DFT results

When orthorhombic BaYNO (100) [Pca21] (d_slab = 3.6 Å) is calculated with hybrid DFT (HSE06), the electron affinity is 1.30 eV. We ran DD-r²SCANH on As at the N position (As_N) (next to 2 Al and 2 Ga) in monoclinic Ga2Al2NP3 [Pm] (1 in every 4 substituted) and found that its calculated widest gap near the Fermi level is 1.551 eV and its calculated gap between filled and empty levels is 1.551 eV. When a 2D form of monoclinic ordered In0.875Ga0.125Se [Cm] (1 ML) is calculated with rVV10, the hole mass (harmonic mean over directions) is 3.616 m_e. When Zn at the Ag position (Zn_Ag) in hexagonal Co2AgAl [P-6m2] (1 in every 9 substituted) is calculated with DFT-PBEsol, the substitution energy is -0.89 eV. When tetragonal Zr7TaHg8 [I4/mmm] (intermediate pair) is calculated with DFT (r2SCAN), the density of states within about 0.4 eV of the Fermi level is 0.843 states/eV per atom and the interaction energy of the pair (negative for attraction) is -0.045 eV. When a neutral Li monovacancy (V_Li) in a sheet of Li2TeI6 (63 atoms per supercell) is calculated with DFT-PBEsol, the calculated widest gap near the Fermi level is 2.093 eV and the calculated gap between filled and empty levels is 0.000 eV. We ran HSEsol on a neutral vanadium antisite on the P site (9-fold site) in hexagonal HfV6P4 [P-6m2] (33 atoms per supercell) and found that its density of states within about 0.4 eV of the Fermi level is 0.599 states/eV per atom. We ran DFT-PBEsol on orthorhombic Sr2CdO3 [Immm] and found that its volume is 15.4 Å³/atom. When tetragonal CaYRh2 (110) [P4/mmm] (d_slab = 7.1 Å) is calculated with HSE03, the work function is 3.57 eV. We ran vdW-DF-cx on tetragonal CoPt2 (100) [I4/mmm] (d_slab = 5.4 Å) and found that its calculated band gap is 0.00 eV. When the neutral F interstitial (F_i) in orthorhombic In3AlAs2Sb2 [Amm2] (32 atoms per supercell) is calculated with DFT-PBEsol, the calculated gap between filled and empty levels is 0.000 eV. When neutral interstitial O (O_i) in tetragonal Ba2TiRuO6 [P4/mmm] (30 atoms per supercell) is calculated with DFT (LDA), the density of states within about 0.4 eV of the Fermi level is 0.379 states/eV per atom, the net spin moment of the cell is 0.003 μB and the largest spin moment on one atom is 0.002 μB. We ran DFT (r2SCAN) on monoclinic Ba2GeBi2 (010) [C2/m] (d_slab = 6.9 Å) and found that its ionization energy is 3.14 eV. We ran r²SCAN+D3(BJ) on monoclinic Ba2Mg2Ga [C2/c] (remark: doubtful: it includes the strain energy of another functional's geometry) and found that its formation energy is -0.21 eV/atom. When monoclinic InSnI3 (110) [C2/m] (d_slab = 4.3 Å) is calculated with DFT (r2SCAN), the electron affinity is 3.26 eV. We ran WC on As at the Te position (As_Te) in tetragonal Mg2SiTe4 [I-42m] (1 in every 20 substituted) and found that its net spin moment of the cell is 1 μB and its largest spin moment on one atom is 0.689 μB. When P at the Ge position (P_Ge) in orthorhombic CaMgGe [Pnma] (1 in every 8 substituted) is calculated with DFT (r2SCAN), the lattice constant a is 7.411 Å, the lattice constant b is 4.411 Å, the lattice constant c is 8.405 Å, the mean distance from the doped site to its 9 nearest neighbours is 2.996 Å and the change in volume per atom is -0.943 %. When Mg at the Ti position (Mg_Ti) (next to 1 C) in monoclinic Ti3GaC [C2/m] (1 in every 18 substituted) is calculated with PET-OMAD-S (machine-learned potential), the substitution energy is 1.25 eV. We ran hybrid DFT (HSE06) on Ge3Si3C8 [R3m] (remark: doubtful: it includes the strain energy of another functional's geometry) and found that its formation energy is 0.33 eV/atom. We ran BEEF-vdW on tetragonal Ti2As (001) [I4/mmm] (d_slab = 14.1 Å) and found that its density of states within about 0.2 eV of the Fermi level is 1.053 states/eV per atom. When LaYLu4N6 [C2] is calculated with DFT-PBEsol, the formation energy is -1.76 eV/atom. When Ti4Ni4Ge3Si [Pm] is calculated with HISS, the density of states within about 0.4 eV of the Fermi level is 0.193 states/eV per atom. We ran HSE06+D3(BJ) on a 2D form of monoclinic VPtSe4 [C2/m] (number of layers: 2) and found that its calculated band gap is 0.78 eV. Experimentally, CdSe (P63mc) has an ionisation energy of 6.62 eV (photoemission). We ran DFT-PBEsol on the (100) surface of CdSe [Pmmn] (10.8 Å film) and found that its ionization energy is 5.79 eV.